Simulation summary

TiVO4 (space group Cm), +1% strain applied along the [010] axis / PBE / maximum first-shell bond length around titanium: 2.157 angstrom / ⟨ε⊥⟩: -0.282 %
rock-salt GaAs (space group Fm-3m) / GFN1-xTB (tight binding) / θD from elastic constants: 232.9 K; vs lab value: GaAs (zincblende, F-43m): Debye temperature 344 K (300 K)
NaH (space group Fm-3m), +2% biaxial strain in the (001) plane / PBE (remark: without LO-TO splitting) / ω_max(Γ): 541 cm^-1; vs lab value: unstrained NaH (Fm-3m): highest zone-centre phonon 500.3 cm⁻¹ (powder, zone-centre TO phonon)
theta-aluminum oxide, (001) plane strained biaxially by +0.8% / CHGNet 0.3.0 (machine-learned potential) / mean atomic volume: 10 Å^3/atom; vs lab value: unstrained Al2O3 (C2/m): volume 9.37 Å³/atom (diffraction)
Mg4Zn4S5Se3 (space group R3m) / PBE (remark: doubtful: it includes the strain energy of another functional's geometry) / formation energy per atom: -1.0 eV/atom
aluminum tantalate (space group Cmc21) / MACE-MPA-0 (machine-learned potential) / mean atomic volume: 12 Å^3/atom; vs lab value: AlTaO4 (C2/m): volume 11.73 Å³/atom (diffraction)
cubic aluminum phosphide, (001) biaxial strain, ε∥ = +2.25%, ε⊥ = 0 / RPBE / lowest q = 0 optical phonon frequency ν_opt (minus sign if imaginary): 397.3 cm^-1 / average ε∞: 8.118 / zero-frequency electronic refractive index (directional average): 2.849 / birefringence Δn (ne − no): -0.021; vs lab value: unstrained AlP (F-43m): electronic permittivity 7.54; unstrained AlP (zincblende, F-43m): refractive index 3 (300 K)
hafnium silicate (space group R-3m), (0001) plane strained biaxially by -0.75% / PBE / E(ε) − E(0): 1.192 meV/atom / mean in-plane stress (negative in compression): -1.033 GPa
TiNb3C2N2 (space group P3m1), (0001) plane strained biaxially by -0.5% / r2SCAN / lattice constant a: 2.982 angstrom / length of lattice vector c: 22.63 angstrom / density: 7.215 g/cm3 / ⟨dNN⟩: 2.206 angstrom / minimum first-shell coordination distance d_min of N: 2.209 angstrom / maximum first-shell bond length around nitrogen: 2.285 angstrom
ZrSnS3Te (space group P3m1), -1.5% biaxial strain in the (0001) plane / PBE+D3(BJ) / calculated VBM–CBM gap: 0.0 eV
K2Cr2Ga2O7 (space group P-3m1) / r2SCAN / net magnetization: 0.0 μ_B/atom
BaSr2Sn3O9 (space group P4/mmm), +3% biaxial strain in the (001) plane / PBE (remark: doubtful) / hole conductivity effective mass (directional harmonic mean): 1.103 mₑ
SnGeSe2 (space group R-3m), +0.5% biaxial strain in the (0001) plane / PBEsol / lattice strain Δd/d0 of the (0001) planes: -0.474 %
SnSi2O6 (space group C2/c), (100) plane strained biaxially by -0.5% / SevenNet-0 (machine-learned potential) / mean atomic volume: 13 Å^3/atom
Mn3Ni9Ga4 (space group P4/mmm), +1.6% biaxial strain in the (001) plane / PBE / DOS near EF (about ±0.4 eV): 0.632 states/eV per atom / degree of spin polarisation around EF: -20.54 % / maximum atom-resolved spin moment: 3.415 Bohr magnetons / E(ε) − E(0): 2.209 meV/atom / mean in-plane stress (negative in compression): 1.541 GPa
W3O8 (space group Cmmm), -1.5% biaxial strain in the (001) plane / AM05 / DOS near EF (about ±0.4 eV): 0.297 states/eV per atom / E(ε) − E(0): 12.48 meV/atom / mean in-plane stress (negative in compression): -12.40 GPa
tetragonal PTO (space group P4mm) / TPSS / ΔE relative to Pm-3m: -7.95 meV/atom
Sn3Ge3N8 (space group Pm), (001) plane strained biaxially by -0.75% / PBEsol / lattice constant a: 8.094 angstrom / cell parameter along the b axis: 3.230 angstrom / length of lattice vector c: 8.347 angstrom / density: 5.844 g/cm3 / ⟨dNN⟩: 1.908 angstrom / minimum first-shell coordination distance d_min of Sn: 1.981 angstrom
In3PAs2 (space group Pmm2), (001) biaxial strain, ε∥ = +2%, ε⊥ = 0 / MACE-MPA-0 (machine-learned potential) / lowest q = 0 optical phonon frequency ν_opt (minus sign if imaginary): 40.30 cm^-1
SnPbSSe (space group R3m) / MACE-MPA-0 (machine-learned potential) (remark: without LO-TO splitting) / ω_max(Γ): 177 cm^-1
CoAgCu2 (space group P6/mmm) / PBE / formation energy per atom: 0.5 eV/atom
MgCd2Zn3O6 (space group P3m1), (0001) biaxial strain, ε∥ = +2%, ε⊥ = 0 / MACE-MPA-0 (machine-learned potential) / E(ε) − E(0): 7.641 meV/atom / mean in-plane stress (negative in compression): 4.261 GPa
δ-niobium nitride / WC / DOS near EF (about ±0.2 eV): 0.454 states/eV per atom / mean Fermi speed: 8.686 10⁵ m/s
K2Li2AsBr (space group R3m), under an applied pressure of 1 GPa / LDA / mean atomic volume: 29 Å^3/atom
SrAgNiP2 (space group I-4m2) / PBEsol / density: 6.204 g/cm3 / ⟨dNN⟩: 2.529 angstrom / lattice constant a: 4.143 angstrom / length of lattice vector c: 9.860 angstrom / average nearest-neighbor distance at the 16-coordinate Sr site: 3.183 angstrom
lutetium niobate (space group P-4m2) / SevenNet-l3i5 (machine-learned potential) / mean atomic volume: 11 Å^3/atom
Cd3Pb2Se4Te (space group Cm) / TPSS (remark: doubtful: it includes the strain energy of another functional's geometry) / formation energy per atom: -0.4 eV/atom
BeCdZnS3 (space group P3m1) / GLLB-SC / hole conductivity effective mass (directional harmonic mean): 0.579 mₑ
fluorite-type tin dioxide / PBEsol / mean atomic volume: 11 Å^3/atom; vs lab value: SnO2 (P42/mnm): volume 11.92 Å³/atom (diffraction)
Ge3Br2I4 (space group P-3m1), (0001) biaxial strain, ε∥ = +2%, ε⊥ = 0 / rev-vdW-DF2 / E(ε) − E(0): 4.080 meV/atom / mean in-plane stress (negative in compression): 0.966 GPa
Mo9PtNiCu (space group P4mm), (001) plane strained biaxially by +0.8% / PBE / calculated VBM–CBM gap: 0.0 eV
Mo3Pd (space group Pm-3m), at the lattice parameters of Mo3Ni / MACE-MPA-0 (machine-learned potential) / lowest q = 0 optical phonon frequency ν_opt (minus sign if imaginary): 166.7 cm^-1